Simulation summary

At the PBEsol level, cubic perovskite BaMoO3 [Pm-3m] shows a bulk modulus of 198 GPa.
At the PET-OMat-S (machine-learned potential) level, orthorhombic Rh2Co3Cu3Al8 [Pmm2] shows a bulk modulus of 150 GPa.
At the EAM (force field) level, hexagonal Co3Ag [P-6m2] shows a bulk modulus of 155 GPa.
At the PET-OMat-S (machine-learned potential) level, tetragonal Al2Cu [P4/mmm] shows a bulk modulus of 89 GPa. When Al2Cu (I4/mcm) is measured, the bulk modulus is 117 GPa (powder, equation of state fit).
At the PET-OMAD-S+D3(BJ) (machine-learned potential) level, Ga2TeSe [P-6m2] shows a bulk modulus of 37 GPa.
At the LDA level, rhombohedral ZnCl2 (zinc(II) chloride) [R-3m] shows a bulk modulus of 34 GPa. When ZnCl2 (distorted CdI2 type) is measured, the bulk modulus is 45 GPa (high-pressure form).
According to MACE-MPA-0 (machine-learned potential), cubic ZnCdFe4O8 [F-43m] (remark: not the ground state) has a bulk modulus of 155 GPa.
According to PBE, hexagonal SiGe [P6_3/mmc] has a bulk modulus of 71 GPa.